DFT results

| Crystal | Space group | System | Theory | Remark | Result | measured |
|---|---|---|---|---|---|---|
| Sr3Sc2HfO9 | P-3m1 | - | DFT (r2SCAN) | - | volume 14 Å³/atom | - |
| cubic GaCu4Pd | F-43m | - | DFT (PBEsol) | - | average DOS within approximately ±0.2 eV of the Fermi level 0.345 states/eV per atom | - |
| trigonal CoIrRu | P3m1 | at p = 12 GPa | BEEF-vdW | - | average DOS within approximately ±0.2 eV of the Fermi level 1.025 states/eV per atom; spin polarization near the Fermi level -5.52 %; maximum spin magnetic moment on a single atom 1.659 μ_B | - |
| monoclinic C10H6Ga2F4N4 | C2/m | uniaxial [001] strain of +1.5% | rVV10 | doubtful | direction-averaged hole mass mh (harmonic mean) 4.222 m_e | - |
| triclinic RuScSr2O6 | P-1 | - | hybrid DFT (HSE06) | - | magnetic moment 0.3 μB/atom | - |
| rhombohedral NbY6S12 | R-3 | - | DFT (r2SCAN) | - | formation energy -2.0 eV/atom | - |
| Mn6CAs2 | P-31m | at 10 GPa | DFT (PBEsol) | - | unit cell dimension a 4.517 Å; lattice parameter c 5.724 Å; D_calc 8.070 g/cm^3; nearest-neighbor distance averaged over all atoms 1.992 Å | - |
| rhombohedral Zn4HgS2Te3 | R3m | -1% (0001) biaxial strain | DFT (PBEsol) | - | energy relative to the unstrained structure 1.701 meV per atom; mean in-plane stress (negative in compression) -0.992 GPa | - |
| Nb2MoReSe8 | P3m1 | -3% biaxial strain in the (0001) plane | r2SCAN+rVV10 | - | strain perpendicular to the (0001) plane 1.008 % | - |
| HfNb2N | P4/nmm | - | DFT (r2SCAN) | without LO-TO splitting | highest phonon wavenumber at q = 0 (without LO–TO splitting) 548 cm^-1 | - |
| monoclinic ZnSnPb2Te4 | C2/m | - | DFT (PBEsol) | - | volume 30 Å³/atom | - |
| HfRu3C | Pm-3m | +0.8% biaxial strain in the (110) plane | OFR2 | - | volume 13 Å³/atom | - |
| 4H-Ag | - | uniaxial [11-20] strain of +2% | DFT-LDA | - | average DOS within approximately ±0.2 eV of the Fermi level 0.279 states/eV per atom; Fermi-surface average of vF 13.55 10⁵ m/s; energy relative to the unstrained structure 1.633 meV per atom; applied uniaxial stress (σ > 0 for tension) 1.467 GPa | - |
| tetragonal WZr4 | I4/m | - | r2SCAN+SOC | - | volume 22 Å³/atom | - |
| orthorhombic inverse perovskite Ca3SiO | Pnma | - | DFT (PBEsol) | - | volume 20 Å³/atom | volume 20.98 Å³/atom (diffraction) |
| monoclinic SnGaBa2As | P21/m | - | MACE-MPA-0 (machine-learned potential) | - | formation energy -0.8 eV/atom | - |
| tetragonal PtCoSi4 | P4/mmm | - | PET-OMat-S (machine-learned potential) | without LO-TO splitting | highest phonon wavenumber at q = 0 (without LO–TO splitting) 388 cm^-1 | - |
| monoclinic Zn4Pd4ScYSr2 | C2/m | - | DFT (PBEsol) | - | Debye temperature derived from elastic moduli 207.0 K | - |
| α-Pt2Si | - | uniaxial [110] strain of +2% | rMS-RPBEl | - | volume 15 Å³/atom | unstrained Pt2Si (I4/mmm): volume 15.49 Å³/atom (diffraction) |
| rhombohedral Ga2InBP4 | R3m | - | hybrid DFT (HSE06) | - | computed smallest valence-to-conduction band gap at the same k-point 0.814 eV | - |
| tetragonal InPt2Y2 | P4/mbm | -1.5% (001) biaxial strain | HSE12s+SOC | doubtful | average DOS within approximately ±0.2 eV of the Fermi level 0.478 states/eV per atom | - |
| tetragonal GaPt5As | P4/mmm | [100]–[001] shear strain: +1.5% | DFT (r2SCAN) | - | average DOS within approximately ±0.2 eV of the Fermi level 0.155 states/eV per atom; energy relative to the unstrained structure 0.831 meV per atom; tangential stress 1.127 GPa | - |
| monoclinic Al2In3P3As2 | Cm | - | AM05 | - | formation energy -0.3 eV/atom | - |
| trigonal Hg5BeS4Te2 | P3m1 | - | DFT (PBEsol) | - | formation energy -0.2 eV/atom | - |